{"compound": "Bi", "space_group": "C2/m", "method": "WC", "density of states within about 0.4 eV of the Fermi energy [states/eV per atom]": 0.538}
{"compound": "AuCu3-type LuPt3", "lab value": "volume 16.33 Å³/atom (diffraction)", "method": "PET-OMat-S (machine-learned potential)", "mean atomic volume [Å3/atom]": 17}
{"compound": "ordered Si0.5Ge0.5", "space_group": "R-3m", "method": "rev-vdW-DF2", "mean atomic volume [Å3/atom]": 22}
{"compound": "copper selenide (CuSe)", "space_group": "P63mc", "method": "DFT-PBE", "density of states within about 0.2 eV of the Fermi energy [states/eV per atom]": 0.792, "average band velocity magnitude at EF [10⁵ m/s]": 4.296}
{"compound": "TiTaWVC2", "space_group": "Pm", "system": "+2.25% uniaxial strain along [100]", "method": "DFT (r2SCAN)", "density of states within about 0.4 eV of the Fermi energy [states/eV per atom]": 0.415, "strain energy per atom [meV atom⁻¹]": 7.398, "longitudinal stress in uniaxial tension (+) or compression (−) [GPa]": 8.507}
{"compound": "W2MoGeSi5", "space_group": "I4mm", "method": "RPBE", "density of states within about 0.2 eV of the Fermi energy [states/eV per atom]": 0.099}
{"compound": "ordered LiTa0.5Nb0.5O3", "space_group": "Pmm2", "system": "+3.6% shear strain between [010] and [001]", "method": "HSE06@PBE", "calculated lowest direct bandgap [eV]": 3.980}
{"compound": "intermetallic IrBi3", "space_group": "Im-3", "method": "DFT-PBEsol", "compression modulus [GPa]": 86}